First-principles data

Formula	Space group	Case	Functional	Remark	Result	experimental value
Ba2O6RuTa	No. 123	-	LAK	-	near-Fermi-level density of states (DOS, window half-width ≈ 0.2 eV) 0.207 states/eV per atom; spin polarization near the Fermi level -86.06 %; largest on-site spin moment 0.745 μB	-
O4SiTi	No. 65	-	LDA	-	volume 9 Å^3/atom	-
ordered Cd0.75Hg0.25Te	No. 6	under uniaxial strain of +3% in the [010] direction	SevenNet-0 (machine-learned potential)	-	energy relative to the unstrained structure 2.587 meV per atom; σ (uniaxial, tension positive) 0.738 GPa	-
GaS	R-3m	-1.2% biaxial strain in the (0001) plane	LDA	without LO-TO splitting	highest-frequency Γ mode without LO–TO splitting 372 cm^-1	GaS (3R rhombohedral R-3m): highest zone-centre phonon 362 cm⁻¹ (film, Raman)
Ga2NiPt	No. 123	biaxially strained by +1.2% in the (001) plane	MACE-MPA-0 (machine-learned potential)	doubtful: it relaxed to a cell whose proportions differ from the given one's by over 8%	volume 14 Å^3/atom	-
HfS4Sn	No. 164	under uniaxial strain of +1.6% in the [11-20] direction	r²SCAN+D3(BJ)	-	electron band mass 0.48 m₀	-
BaO6SrZr2	No. 38	-	SevenNet-0+D3(BJ) (machine-learned potential)	without LO-TO splitting	highest-frequency Γ mode without LO–TO splitting 758 cm^-1	-
PbS	-	2D form	PW91	-	theoretical energy band gap 1.7 eV	-